Simulation summary

When hexagonal YCuPb (P6_3mc) is calculated with PBE, the ρ is 8.71 g/cc, the energy above the convex hull of competing phases is 14 meV per atom, the cohesive energy E_c is 3.97 eV/atom and the DOS(E_F) is 0.15 per eV per atom.
We ran r2SCAN+U on TiNbO3 (R3c) and found that its ΔH_f is -2.75 eV/atom.
When tetragonal Li2BaSnSe4 (I-42m) is calculated with PBE, the volume is 27.7 A^3/atom.
When monoclinic Ni2MnO4 (C2/m) is calculated with r2SCAN+U, the magnetic moment is 0.00 μ_B/atom.
We ran r2SCAN on cubic Ti2MnCo (Fm-3m) and found that its bulk elastic modulus is 186 GPa.
When Ni(OH)3·H2O (C2) is calculated with r2SCAN+U+rVV10, the theoretical smallest direct gap is 1.10 eV.
We ran PBE on orthorhombic H2O (Cmc2_1) and found that its volume is 10.2 A^3/atom. In experiments on it, the volume is 10.72 Å³/atom (diffraction).
When rhombohedral Ca2BN2Br (R-3m) is calculated with PBE, the ΔH_f is -1.43 eV/atom.
We ran r2SCAN on tetragonal CsMnP (P4/nmm) and found that its volume is 27.6 A^3/atom. As measured, CsMnP (P4/nmm) has a volume of 26.67 Å³/atom (diffraction).
When CaZnGa (P-6m2) is calculated with r2SCAN, the volume is 21.1 A^3/atom.
When orthorhombic BaGdAuSe3 (Cmcm) is calculated with PBE, the theoretical smallest direct gap is 0.94 eV.
We ran r2SCAN on hexagonal Zr5Ga3 (P6_3/mcm) and found that its magnetic moment is 0.15 μ_B/atom.